Calculated properties

Formula & Symmetry & System & Method & Remark & Volume per atom [A^3/atom] & expt. \\
\hline
MnNi3Ga2 & P-3m1 & +1.5% biaxial strain in the (0001) plane & HSEsol & doubtful & 12.2 & - \\
NbW3 & #223 & - & revTPSS & - & 16.3 & - \\
Mo2RuAl & #99 & - & PET-OMAD-S (machine-learned potential) & - & 14.5 & - \\
Li2SiSSe2 & Imm2 & - & LC-ωPBE & - & 20.7 & - \\
Sc4S & #166 & - & HISS & - & 22.9 & - \\
WMoSi4 & #129 & - & r²SCAN+SOC & - & 13.4 & - \\
Ga3AlN3As & #156 & - & optB86b-vdW & - & 13.9 & - \\
TaNb3Mo4 & #47 & +0.8% uniaxial strain along [010] & HSE06 & - & 16.5 & - \\
GeSi5 & #156 & - & PBEsol & - & 20.4 & - \\
Ga3AlAs2Sb2 & #156 & -1% biaxial strain in the (11-20) plane & r2SCAN & - & 25.4 & - \\
HfCu3S4 & P-43m & - & r2SCAN & - & 21.2 & - \\
Zr5NbAu2 & #115 & - & PET-OMat-S (machine-learned potential) & - & 20.6 & - \\
TaPt2S3Se3 & #156 & -1.6% uniaxial strain along [1-100] & r²SCAN+D3(BJ) & - & 20.5 & - \\
MgZnS2 & #122 & - & PBEsol+D3 & - & 20.5 & - \\
AuMg4 & #139 & - & optB88-vdW & - & 20.7 & - \\
V7Re & I4/mmm & - & HISS & - & 13.0 & - \\
VWB4 & #71 & - & PET-OMat-S (machine-learned potential) & - & 8.4 & - \\
Pd2AgZn & Fm-3m & at 16 GPa & r2SCAN & - & 13.8 & - \\
Nb4Mo3Pt & Pmmm & +4.5% biaxial strain in the (001) plane & HSEsol & - & 16.9 & - \\
CaLaCu2As2 & #164 & - & r²SCAN+rVV10 & - & 20.4 & - \\
BaSrCrTaO6 & F-43m & at 2 GPa & MACE-MPA-0 (machine-learned potential) & not the ground state & 13.1 & - \\
Nb2Pb & #139 & - & SevenNet-0 (machine-learned potential) & - & 20.3 & - \\
BaBO3 & #1 & - & r2SCAN & - & 15.7 & - \\
BeCdSe2 & #26 & - & PBEsol & - & 21.9 & - \\
HgBe3S2Te2 & #156 & - & PBEsol & - & 20.8 & - \\
Mg3Ni5PdSb3 & #44 & - & GAM & - & 15.0 & - \\
MnP-type nickel monosilicide & - & +1.5% biaxial strain in the (001) plane & LAK & - & 12.4 & unstrained NiSi (Pnma): volume 12.15 Å³/atom (diffraction) \\
Ag2HgGeS3Te & #8 & -1.5% biaxial strain in the (001) plane & PBEsol & - & 23.9 & - \\
ZnV2Ga4 & I4/mmm & - & PET-OMAD-S (machine-learned potential) & - & 15.1 & - \\
NaTaN2 & #166 & - & PET-OMAD-S (machine-learned potential) & - & 11.8 & - \\
BaNi2P2 & I4/mmm & at 4.5 GPa & HSE06 & - & 17.4 & - \\
B2 rhodium aluminide & - & -2% uniaxial strain along [110] & HSE06 & - & 13.0 & - \\